Computed values

cubic palladium aluminum antimonide (PdAlSb) in F-43m, #216 by DFT (LDA) -> density of states within about 0.2 eV of the Fermi energy 0.273 states/eV per atom, ⟨vF⟩ 8.353 10⁵ m/s
rhombohedral strontium nickel fluoride (SrNiF6) in R-3m, #166, at 16 GPa by DFT (r2SCAN) -> volume 10.4 Å³/atom [measured: SrNiF6 (R-3m) at ambient pressure: volume = 12.02 Å³/atom (diffraction)]
rhombohedral Sr2AsI in R-3m, #166 by DFT (PBEsol) (remark: without LO-TO splitting) -> highest-frequency Γ mode without LO–TO splitting 152 cm^-1
tetragonal La-Pt-Zn compound LaPt2Zn2 in P4/mmm, #123 by DFT (PBEsol) -> volume 19.1 Å³/atom
rhombohedral calcium palladium gallium germanide (CaPdGaGe) in R3m, #160 by DFT (r2SCAN) -> phonon contribution to the basal-plane electrical resistivity at 300 K 27.07 μΩ cm, phonon resistivity ρph parallel to c at T = 300 K 47.57 μΩ cm, electron-phonon coupling constant λ 0.692, 300 K electron mean free path 4.958 nm
trigonal Ga5AlP4As2 in P3m1, #156, +2% uniaxial strain along [11-20] by GFN1-xTB (tight binding) -> energy relative to the unstrained structure 1.893 meV atom⁻¹, σ_uniaxial (tensile > 0) 1.278 GPa
monoclinic AsH in Cm, #8 by HSEsol -> theoretical smallest direct gap 0.911 eV
monoclinic tin germanide (SnGe) in C2/m, #12, at 6 GPa by r²SCAN+rVV10 -> volume 26.0 Å³/atom